{"formula": "LiF", "sg": "Fm-3m", "case": "+0.5% biaxial strain in the (111) plane", "xc": "SCAN", "average volume per atom [Å³/atom]": 8.1, "expt.": "unstrained LiF (Fm-3m): volume 8.17 Å³/atom (diffraction)"}
{"formula": "β-PbO2", "sg": "P42/mnm", "case": "at 1.5 GPa", "xc": "MACE-MPA-0 (machine-learned potential)", "average volume per atom [Å³/atom]": 14.6, "expt.": "PbO2 (P42/mnm) at ambient pressure: volume 13.87 Å³/atom (diffraction)"}
{"formula": "GeSi3", "sg": "P-4m2", "case": "-1.6% isotropic strain within the (001) plane", "xc": "GFN1-xTB (tight binding)", "average volume per atom [Å³/atom]": 22.2}
{"formula": "Pd", "sg": "Fm-3m", "case": "at 4 GPa", "xc": "GFN1-xTB (tight binding)", "average volume per atom [Å³/atom]": 15.4, "expt.": "Pd (Fm-3m) at ambient pressure: volume 14.71 Å³/atom (diffraction)"}
{"formula": "α-Ti", "sg": "P6_3/mmc", "xc": "PW91", "average volume per atom [Å³/atom]": 17.2, "expt.": "volume 17.66 Å³/atom (diffraction)"}
{"formula": "CaZn2As2", "sg": "P-3m1", "case": "under 2 GPa", "xc": "r²SCAN", "average volume per atom [Å³/atom]": 20.2, "expt.": "CaZn2As2 (P-3m1) at ambient pressure: volume 21.03 Å³/atom (diffraction)"}
{"formula": "rhombohedral NaN3", "case": "-0.8% isotropic strain within the (0001) plane", "xc": "r²SCAN", "average volume per atom [Å³/atom]": 14.0}
{"formula": "B2NP", "sg": "I-42d", "case": "+1% biaxial strain in the (110) plane", "xc": "GFN1-xTB (tight binding)", "average volume per atom [Å³/atom]": 8.8}
{"formula": "cubic Ag2O", "xc": "GGA-PBEsol", "average volume per atom [Å³/atom]": 17.3, "expt.": "volume 17.50 Å³/atom (diffraction)"}
{"formula": "chalcopyrite ZnSnAs2", "sg": "I-42d", "xc": "GGA-PBE", "average volume per atom [Å³/atom]": 26.2, "expt.": "volume 25.04 Å³/atom (diffraction)"}
{"formula": "NbTaVC2", "sg": "R3m", "xc": "r²SCAN", "average volume per atom [Å³/atom]": 11.9}
{"formula": "GaAlP2", "sg": "P-4m2", "case": "-2% isotropic strain within the (001) plane", "xc": "r²SCAN", "average volume per atom [Å³/atom]": 19.9}
{"formula": "zinc-blende GaN", "xc": "r2SCAN+D3(BJ)", "average volume per atom [Å³/atom]": 11.6, "expt.": "GaN (P63mc): volume 11.52 Å³/atom (diffraction)"}
{"formula": "L10 PtZn", "sg": "P4/mmm", "case": "under 2.5 GPa", "xc": "GGA-PBEsol", "average volume per atom [Å³/atom]": 13.8, "expt.": "PtZn (P4/mmm) at ambient pressure: volume 14.40 Å³/atom (diffraction)"}
{"formula": "Co2ZrSi2", "sg": "I4/mmm", "case": "at 20 GPa", "xc": "PET-OMAD-S (machine-learned potential)", "average volume per atom [Å³/atom]": 12.0}
{"formula": "c-BAs", "case": "under 4 GPa", "xc": "GFN1-xTB (tight binding)", "average volume per atom [Å³/atom]": 12.7, "expt.": "BAs (F-43m) at ambient pressure: volume 13.63 Å³/atom (diffraction)"}
{"formula": "rock-salt TiN", "sg": "Fm-3m", "case": "under 3 GPa", "xc": "PET-MAD-S 1.6 (machine-learned potential)", "average volume per atom [Å³/atom]": 9.4, "expt.": "TiN (Fm-3m) at ambient pressure: volume 9.49 Å³/atom (diffraction)"}
{"formula": "BN", "sg": "F-43m", "case": "at 12 GPa", "xc": "WC", "average volume per atom [Å³/atom]": 5.7, "expt.": "BN (F-43m) at ambient pressure: volume 5.91 Å³/atom (diffraction)"}
{"formula": "rock-salt LaTe", "sg": "Fm-3m", "xc": "GGA-PBEsol", "average volume per atom [Å³/atom]": 32.6, "expt.": "volume 32.91 Å³/atom (diffraction)"}
{"formula": "CsCl-type RuAl", "xc": "LAK", "average volume per atom [Å³/atom]": 13.6, "expt.": "volume 13.39 Å³/atom (diffraction)"}
{"formula": "gamma-TiAl", "sg": "P4/mmm", "xc": "GGA-PBEsol", "average volume per atom [Å³/atom]": 15.8}
{"formula": "fluorite CdF2", "xc": "PBEsol+D3", "average volume per atom [Å³/atom]": 13.0, "expt.": "volume 13.03 Å³/atom (diffraction)"}
{"formula": "zinc-blende BP", "case": "uniaxial strain ε = -1% along [111]", "xc": "TPSS", "average volume per atom [Å³/atom]": 11.6, "expt.": "unstrained BP (F-43m): volume 11.77 Å³/atom (diffraction)"}
{"formula": "Ti3Ru2Al", "sg": "P4/mmm", "xc": "GGA-PBEsol", "average volume per atom [Å³/atom]": 14.6}